DFT results

With r2SCAN, we obtain for PtAgCuAl [Pmmm, no. 47] ([010] axis strained uniaxially by -0.8%) a density of states N(E) averaged over approximately E$_{F}$ ± 0.2 eV of 0.344 states/eV per atom, a Fermi-surface average of v$_{F}$ of 7.746 10⁵ m/s, an E$_{strained}$ − E$_{unstrained}$ of 0.207 meV per atom and a stress along the uniaxial loading direction (positive for tension) of -0.272 GPa.

Calculations on zinc germanium dinitride [R$\bar{3}$m, no. 166] (under biaxial strain of +1.5% in the (10$\bar{1}$0) plane) with PET-OMAD-S (machine-learned potential) yield a cell volume per atom of 9.7 Å³/atom. Experimentally, unstrained ZnGeN2 (Pna21) has a volume of 11.40 Å³/atom (diffraction).

Calculations on an isolated sheet of Bi$_{3}$SbS$_{3}$Te$_{3}$ (both in-plane lattice constants changed by -2%) with PBE yield an electron effective mass m* of 0.12 m0.

With r2SCAN+rVV10, we obtain for AlTaC2 [P4/mmm] a heat of formation of -0.25 eV atom⁻¹.

With MACE-MPA-0 (machine-learned potential), we obtain for VMoP$_{2}$ [P$\bar{6}$m2, no. 187] a heat of formation of -0.49 eV atom⁻¹.

Calculations on anatase-type SnO2 [I41/amd] (on the lattice of ZrO2) with mBJ yield an electron effective mass m* of 0.27 m0. In the lab, unstrained SnO2 (P42/mnm) shows an electron mass of 0.3 m_e (density-of-states).

Calculations on a sheet of CdBiSbTe4 with rSCAN yield an E$_{vac}$ − E$_{CBM}$ of 4.47 eV.

Calculations on ordered Ba$_{0.5}$Sr$_{0.5}$HfO$_{3}$ [Cmmm, no. 65] ([100] axis strained uniaxially by +0.75%) with PBEsol yield a cell length a of 8.271 Å, a b-axis length of 8.247 Å, a c-axis lattice parameter of 4.141 Å, a mass density of 7.970 g/cm3, a ⟨d$_{NN}$⟩ of 2.212 Å and a d$_{min}$(Ba–first shell) of 2.781 Å.